First-principles data

## ScCaCF in C2/m
r2SCAN results
theoretical energy gap: 0.9 eV

## NbGaO₃ in P-1
r2SCAN results
theoretical energy gap: 0.4 eV

## K₃NaSeSCO₃ in P3m1
r2SCAN results
theoretical energy gap: 2.1 eV

## AlGaCo₃Mn in P3m1
r2SCAN results
theoretical energy gap: 0.0 eV

## In₂SiS₅ in C2, no spin
r2SCAN+rVV10 results
theoretical energy gap: 0.4 eV

## CrSCl in I41/a
HSE06 results
theoretical energy gap: 1.9 eV

## Zn2SiO4 in R-3
HSE06 results
theoretical energy gap: 4.8 eV
measured: band gap 5.4 eV (willemite)

## CrNaTe₂ in P6₃mc
HSE06 results
theoretical energy gap: 0.5 eV

## CaAgF4 in I4/mcm
HSE06 results
theoretical energy gap: 3.2 eV

## Zn3PtO5 in Pmma
r2SCAN results
theoretical energy gap: 1.7 eV

## Cr2CuAs2 in P-6m2
r2SCAN+rVV10 results
theoretical energy gap: 0.0 eV

## Ga₇InAs₈ in F-43m
HSE06 results
theoretical energy gap: 1.1 eV

## CuNi₃Co₃ in P2/m
r2SCAN results
theoretical energy gap: 0.0 eV

## Cu₃NaO₄ in Pm-3n
r2SCAN+U results
theoretical energy gap: 0.0 eV

## Co₇Ge in Cmce
r2SCAN results
theoretical energy gap: 0.0 eV

## Co₄Nb₅Ge in Imma
r2SCAN results
theoretical energy gap: 0.0 eV

## WY₂N₄ in Pnma
r2SCAN results
theoretical energy gap: 2.4 eV

## TlFeLa₃ in P6₃/mmc
r2SCAN results
theoretical energy gap: 0.0 eV

## KLi3Ti2F12 in P312
HSE06 results
theoretical energy gap: 6.3 eV

## CaF₂ in Fddd
r2SCAN results
theoretical energy gap: 6.8 eV
measured: CaF2 (Fm-3m): band gap 12.5 eV

## spinel Co₂ZnO₄
r2SCAN+U results
theoretical energy gap: 2.6 eV
measured: Co2ZnO4 (Fd-3m): band gap 1.3 eV (film, x-ray photoemission and absorption with optical spectroscopy)

## TaNaN₂ in R-3m
HSE06 results
theoretical energy gap: 2.2 eV

## SrIF in P4/nmm
HSE06 results
theoretical energy gap: 5.5 eV

## Th2HfO6 in P21/c
r2SCAN results
theoretical energy gap: 4.9 eV